| Formula | Symmetry | Case | Functional | Remark | Result | experiment |
|---|---|---|---|---|---|---|
| PuCl₃(0001) | P6₃/m, hexagonal | 8.3 Å thick film | PET-OMat-S (machine-learned potential) | - | E_surf -0.05 J m-2 | - |
| MgPd₂Cu | - | (110)-oriented slab, thickness ≈ 11 Å, Mn substituted for the outermost Cu | HSE | - | computed energy gap 0.00 eV | - |
| thiospinel Lu₂FeS₄ | - | selenium dopant on a sulfur site (Se_{S}), 1-in-16 replacement | HSE | - | density of electronic states g(E) within roughly 0.4 eV on either side of the Fermi level 0.000 states/eV per atom; total magnetization of the cell 16 Bohr magnetons; largest atomic spin magnetic moment 3.632 Bohr magnetons | - |
| CuAgBiO3 | Pc | - | SevenNet-0 (machine-learned potential) | - | Θ_D (elastic) 203.7 K | - |
| NaTl₂CrCl₆(10-10) | P-3m1, trigonal | 11.9 Å thick film | HSE | - | ionization potential 7.43 eV | - |
| Ge2SnF8 | C2/m | - | rVV10 | - | computed widest band gap in the vicinity of the Fermi level 3.006 eV; computed E_gap (HOMO-LUMO) 3.006 eV | - |
| CrFeAs | P-62m, hexagonal | - | HSE | not the ground state | density of electronic states g(E) within roughly 0.4 eV on either side of the Fermi level 0.242 states/eV per atom; spin polarization near E_F -18.06 %; largest atomic spin magnetic moment 3.177 Bohr magnetons | ordered moment = 1.38 μB (single crystal, for Cr, 2.5 K, single-crystal neutron diffraction) |
| ilmenite-type MgTiO₃ | - | - | PBEsol+DMFT | - | maximum dynamically screened moment of a d shell in the paramagnetic state 0.023 Bohr magnetons; largest unscreened (instantaneous) d-shell local moment 1.168 Bohr magnetons | - |
| RbBrF6 | R-3m | (11-20) surface, 3.9 Å film | r²SCAN | - | electron affinity (EA) 4.51 eV | - |
| Cd₃HgZn₂S₆ | P3m1, trigonal | - | TM | - | computed widest band gap in the vicinity of the Fermi level 0.905 eV; computed E_gap (HOMO-LUMO) 0.905 eV | - |
| Ba₄Sb₃ | I-43d, cubic | cesium dopant on a barium site (Cs_{Ba}), 1-in-16 replacement | r²SCAN | - | density of electronic states g(E) within roughly 0.4 eV on either side of the Fermi level 0.991 states/eV per atom | - |
| Mn₂Fe₃Ge₃ | R-3m, rhombohedral | - | TM | doubtful: it includes the strain energy of another functional's geometry | formation energy from the elements -0.20 eV per atom | - |